L12 Ni3Sn, (001) biaxial strain, ε = +0.5% by r2SCAN => volume 12.6 Å³ per atom; vs measured: unstrained Ni3Sn (Pm-3m): volume 13.03 Å³/atom (diffraction)